Compound & Space group & System & Functional & Result & lab value \\
\hline
SnGaAg2Ba & Imm2 & - & DFT-PBEsol & electronic DOS in a window of about ±0.2 eV centered on the Fermi energy 0.500 states/eV per atom; Hill-averaged shear modulus G_H 19.94 GPa; aggregate Young's modulus Y (VRH) 53.54 GPa; Drude plasma energy ħω_p averaged over directions 4.305 eV; orientation-averaged ρλ product 18.34 10⁻¹⁶ Ω m²; Poisson's ratio ν_H in the Hill approximation 0.343 & - \\
Ni4Ru2PtIrSi4 & I4mm & - & DFT-PBEsol & electronic DOS in a window of about ±0.4 eV centered on the Fermi energy 0.837 states/eV per atom; spin polarisation in the vicinity of the Fermi level -1.93 %; maximum phonon frequency at Γ (simulation cell) 439.0 cm^-1; largest on-site spin moment 0.145 μB & - \\
NaAlAsH & P63mc & - & GW (G0W0@HSE06) & theoretical VBM–CBM gap 3.4 eV & - \\
Sc2Br4ICl & Cm & - & DFT (LDA) & mean atomic volume 29 Å³ per atom & - \\
PtF3 & R-3c & - & DFT-r2SCAN & mean atomic volume 14 Å³ per atom & - \\
ZrGeO4 & Cmmm & ε_biax = +3% in the (001) plane & WC & mean atomic volume 12 Å³ per atom & unstrained ZrGeO4 (I41/a): volume 10.41 Å³/atom (diffraction) \\
W2TiCuAl8 & P312 & - & DFT (LDA) & electronic DOS in a window of about ±0.4 eV centered on the Fermi energy 0.556 states/eV per atom & - \\
AuNiY2C & P4/mmm & fixed Y2NiCuC cell & DFT-r2SCAN & magnetic moment 0.0 Bohr magnetons per atom & - \\